Measurements on CuGaO2 (rhombohedral delafossite, R-3m) find a highest zone-centre phonon of 729 cm⁻¹ (Raman spectroscopy).
Q: What does DFT-r2SCAN give for 2H-CuGaO2 (P63/mmc) (remark: without LO-TO splitting)?
A: The top optical phonon is 767 cm⁻¹.

Q: What does DFT-PBEsol give for Sc3CuO (Pm-3m) (remark: without LO-TO splitting)?
A: The top optical phonon is 516 cm⁻¹.

Q: What does DFT-PBEsol give for MgCd2WO6 (R3) (remark: without LO-TO splitting)?
A: The top optical phonon is 798 cm⁻¹.

Q: What does MACE-MPA-0 (machine-learned potential) give for Be$_{2}$SnSiP$_{4}$ (I$\bar{4}$, #82) (remark: without LO-TO splitting)?
A: The top optical phonon is 547 cm⁻¹.

Task: estimate the DFT-HSE06 result for VRh$_{3}$ intermetallic (Pm$\bar{3}$m, #221) (ε_[001] = +2.4%, uniaxial) (remark: without LO-TO splitting).
Answer: top optical phonon 247 cm⁻¹

Task: estimate the MACE-MPA-0 (machine-learned potential) result for MgRh2NiC (P4/mmm) (-0.8% biaxial strain in the (110) plane) (remark: without LO-TO splitting).
Answer: top optical phonon 452 cm⁻¹

Q: What does DFT-HSE06 give for VPd$_{3}$ intermetallic (Pm$\bar{3}$m, #221) (ε_[111] = +0.75%, uniaxial) (remark: not the ground state; doubtful; without LO-TO splitting)?
A: The top optical phonon is 207 cm⁻¹.

Q: What does PET-OMat-S (machine-learned potential) give for Ti$_{4}$RhPd intermetallic (P4/mmm, #123) (-2% (001) biaxial strain) (remark: without LO-TO splitting)?
A: The top optical phonon is 322 cm⁻¹.